DFT results

* La4Y2O9 (space group C2/m), (001) surface: r²SCAN (remark: about 0.4 eV less on a face of like energy) semi-local DFT electron affinity (EA) 1.38 eV, IE (semilocal DFT) 5.72 eV
* B2NdO6Sc (space group R-3): r²SCAN K0 152 GPa
* NiZn2 (space group C2/m): r²SCAN ΔHf -0.2 eV per atom
* HfHgO3 (space group Pnma): GGA-PBEsol ΔHf -2.2 eV per atom
* Hf2S6Sc (space group P-3m1): r2SCAN+rVV10 average volume per atom 22 Å³ per atom
* ordered Mg0.75Zn0.25Sc2Se4 (space group P-4m2): r2SCAN+rVV10 D_calc 4.29 g/cm³, energy relative to competing phases 5 meV/atom, cohesion energy 4.78 eV per atom
* TaB (tantalum monoboride) (space group Cmcm), (150)-oriented surface: GGA-PBEsol surface energy γ 3.9 J/m²
* (001) Ba2Nb5O9 surface (space group P4/mmm): r²SCAN surface energy γ 1.1 J/m²
* Co2O8Pt3 (space group R-3m): r2SCAN+U average volume per atom 12 Å³ per atom
* Cl3Ho2O (space group C2/m): r2SCAN+rVV10 average volume per atom 21 Å³ per atom
* RbY3Hf2O9 (space group P21): HSE computed Eg 5.3 eV
* Rb2Cl (space group P-3m1), (0001) surface: r2SCAN+rVV10 work function φ 2.8 eV
* Cu2O13W4 (space group P-1): r²SCAN K0 45 GPa
* HgTe3Zn2 (space group Imm2): r2SCAN+rVV10 average volume per atom 30 Å³ per atom
* (0001) BeIrSr2 surface (space group R3m): r2SCAN+rVV10 surface energy γ 0.4 J/m²
* GeO8Zr3 (space group I-42m): r²SCAN (remark: without LO-TO splitting) highest optical phonon frequency at Γ 756 cm^-1
* KSe6Zr5 (space group P-6m2): GGA-PBEsol D_calc 6.44 g/cm³, energy relative to competing phases 19 meV/atom, electronic DOS g(EF) 0.38 per eV per atom
* tetragonal barium carbodiimide: derived from HSE06, and from the study of self-trapping (r2SCAN+rVV10, with the carrier's self-interaction removed), with any spin-orbit correction computed Eg (incl. any SOC shift) − STH level depth 3.05 eV
* (011) Au2Cu6Pt4Y surface (space group Immm): r²SCAN work function φ 4.8 eV
* GaAl5O9 (space group P3c1): an optimally tuned hybrid with spin-orbit coupling computed Eg 8.8 eV
* Mg10Sb2Te7 (space group I-4m2): r2SCAN+rVV10 average volume per atom 32 Å³ per atom
* CdLi2Se4Sn (space group I-42m): r2SCAN+rVV10 K0 37 GPa
* (010) La2Lu3MoSb2Y surface (space group Amm2): r²SCAN work function φ 2.8 eV
* LiBa4NiW2O12 (space group C2/m): r2SCAN+U first-stage gravimetric O2 release capacity 0.5 %
* YPt4Al (space group I4/mmm): r²SCAN D_calc 15.25 g/cm³, energy relative to competing phases -9 meV/atom, cohesion energy 6.19 eV per atom, electronic DOS g(EF) 0.25 per eV per atom
* MnO6RhSm2 (space group P-1): r2SCAN+U D_calc 7.82 g/cm³
* MnP-type ruthenium monoarsenide: HSE (remark: the magnetic order is undecided) total magnetic moment per atom 0.0 Bohr magnetons per atom
* Bi2CoO4 (space group P-421c): r2SCAN+U ΔHf -1.3 eV per atom
* ScAl3C3 (space group P63/mmc), temperature: 300, doping: 20: r²SCAN conductivity effective mass at an electron concentration of 10²⁰ cm⁻³ and 300 K 0.40 m_0, complexity factor Nv*K* at an electron doping level of 10²⁰ cm⁻³ and T = 300 K 4.6, (S²σ)_max for electron doping (CRTA, τ = 10 fs, T = 300 K) 12.4 μW/(cm K²), n-type PF_max (best axis, 300 K, τ = 10 fs) 15.6 μW/(cm K²), n-type power factor anisotropy at room temperature (best-axis peak over worst-axis value at the same doping) 2.6, hole conductivity effective mass m*c (p = 10²⁰ cm⁻³, T = 300 K) 0.42 m_0
* Ge2Ni3 (space group Pnma): r²SCAN average volume per atom 12 Å³ per atom
* ullmannite-type IrSSb: r2SCAN+rVV10 average volume per atom 18 Å³ per atom [measured: IrSSb (Pca21): volume 18.23 Å³/atom (diffraction)]
* In4AsP3 (space group Amm2), (010) surface: r2SCAN+rVV10 surface energy γ 0.8 J/m²